crystal  symmetry  system  method  mean atomic volume [Å³ per atom]  measured
SnBiTe3  R-3  -  r2SCAN+D3(BJ)  35.8  -
CSi3  #42  -  r2SCAN meta-GGA  15.4  -
LiBeP  P4/nmm  -0.75% uniaxial strain along [001]  GGA-PBEsol  12.7  unstrained LiBeP (P4/nmm): volume 13.15 Å³/atom (diffraction)
MoHfN2  #149  -  GGA-PBEsol  10.7  -